{"compound": "W₃VN₄", "space_group": "Imm2, no. 44", "method": "SevenNet-l3i5 (machine-learned potential)", "remark": "without LO-TO splitting", "top zone-centre optical mode [cm⁻¹]": 568}
{"compound": "ReNaF₆", "space_group": "Fm3̄m, no. 225", "system": "(001) face, t_film = 8.4 Å", "method": "r2SCAN meta-GGA", "workfunction [eV]": 6.28}
{"compound": "Sn3PtS4Se4", "space_group": "P3m1", "system": "Sb substituting for Sn (site 1 of 3), 1 in 9", "method": "rVV10", "substitution energy E_sub [eV]": 0.66}
{"compound": "Cu₂Ti₃O", "space_group": "P4₁32, no. 213", "system": "substitutional Ni on the Cu site (NiCu), substitution level 1/8", "method": "r2SCAN meta-GGA", "substitution energy E_sub [eV]": -0.38}
{"compound": "α-MoB₂", "system": "substitutional Nb on the Mo site (NbMo), dopant: Nb, 5.56%", "method": "GGA-PBEsol", "electronic density of states near the Fermi level (within about 0.4 eV) [states/eV per atom]": 0.471}
{"compound": "AlInSc₄", "space_group": "P6̄m2, no. 187", "method": "MACE-MPA-0 (machine-learned potential)", "formation energy per atom [eV atom⁻¹]": -0.36}
{"compound": "MoTiHf₆C₆N₂", "space_group": "Imm2, no. 44", "method": "GGA-PBEsol", "volume [A^3/atom]": 11.5}
{"compound": "scheelite-type VYO₄", "system": "substitutional Zn on the vanadium site (Zn(V)), substitution level 1/4", "method": "r2SCAN meta-GGA", "total spin magnetic moment of the cell [μB]": 3, "largest atomic spin magnetic moment [μB]": 0.735}
{"compound": "PdBaP", "space_group": "P2₁3, no. 198", "system": "substitutional B on the P site (BP), substitution level 1/16", "method": "GGA-PBEsol", "electronic density of states near the Fermi level (within about 0.4 eV) [states/eV per atom]": 0.418}
{"compound": "Nb₂TaSi₂", "space_group": "P4/mbm, no. 127", "system": "neutral Si monovacancy (VSi), vs. pure elements, 30 atoms/cell", "method": "r2SCAN meta-GGA", "formation enthalpy [eV]": 2.06}
{"compound": "Ag3In4Sn", "space_group": "P3m1", "method": "r²SCAN+SOC", "remark": "doubtful", "electronic density of states near the Fermi level (within about 0.4 eV) [states/eV per atom]": 0.357}
{"compound": "Fe₄MnSc", "space_group": "F4̄3m, no. 216", "system": "neutral Sc-on-Fe antisite defect (ScFe), vs. pure elements, 24 atoms/cell", "method": "DFT-LDA", "remark": "doubtful: it includes the strain energy of another functional's geometry", "formation enthalpy [eV]": -0.30}
{"compound": "NiCoV₂Si₂", "space_group": "R3̄m, no. 166", "system": "neutral Ni monovacancy (v(Ni)), 24 atoms/cell", "method": "r2SCAN meta-GGA", "electronic density of states near the Fermi level (within about 0.4 eV) [states/eV per atom]": 0.736, "spin polarisation near the Fermi level [%]": 0.32, "total spin magnetic moment of the cell [μB]": 7.457, "largest atomic spin magnetic moment [μB]": 1.387}
{"compound": "Sc2PdAu", "space_group": "P4/mmm", "system": "(110) surface, 4.7 Å film", "method": "HSE06 hybrid DFT", "remark": "doubtful: it includes the strain energy of another functional's geometry", "specific surface energy [J/m2]": 1.18}
{"compound": "IrSr₃N₃", "space_group": "P6₃/m, no. 176", "system": "neutral Ir interstitial (Irᵢ), vs. pure elements, 28 atoms/cell", "method": "r2SCAN meta-GGA", "formation enthalpy [eV]": 2.02}
{"compound": "BiRu₂Ba₃O₉", "space_group": "P3̄m1, no. 164", "system": "substitutional N on the O site (NO) (next to 1 Ru), substitution level 1/18", "method": "OFR2", "electronic density of states near the Fermi level (within about 0.4 eV) [states/eV per atom]": 0.563}
{"compound": "Zn₂Rh₃Sb", "space_group": "P3̄m1, no. 164", "system": "(112̄0) face, t_film = 6.5 Å", "method": "HSE06 hybrid DFT", "remark": "doubtful: it includes the strain energy of another functional's geometry", "specific surface energy [J/m2]": 1.36}
{"compound": "La₂OSe₂", "space_group": "Cmc2₁, no. 36", "system": "(110) face, t_film = 8.0 Å", "method": "HISS", "CBM depth below vacuum [eV]": 2.61}
{"compound": "Ir2Sb2TeS", "space_group": "P21", "method": "GGA-PBEsol", "volume [A^3/atom]": 20.2}
{"compound": "Rh2O3(II)-type Ga₂O₃", "method": "HSEsol", "computed direct band gap [eV]": 4.416, "observed": "Ga2O3 (β, C2/m): smallest direct gap 4.9 eV (ARPES)"}
{"compound": "InSbSe", "space_group": "Cm, no. 8", "system": "2D slab, thickness of 2 layers", "method": "mTASK", "remark": "doubtful: the run may have ended in a false, metastable or unconverged electronic or spin state", "valence band maximum below the vacuum level [eV]": 4.56}
{"compound": "t-VLaO₄", "method": "GGA-PBEsol", "volume [A^3/atom]": 15.0, "observed": "VLaO4 (P21/c): volume 13.91 Å³/atom (diffraction)"}
{"compound": "In₂Ag₂S₃O", "space_group": "Pm, no. 6", "method": "GGA-PBEsol", "isotropic aggregate VS [km/s]": 2.001, "θD^el [K]": 245.3}
{"compound": "Au₂MnMg", "space_group": "P4/mmm, no. 123", "system": "(110) face, t_film = 6.8 Å", "method": "r2SCAN meta-GGA", "remark": "doubtful", "spin polarisation near the Fermi level [%]": -32.29}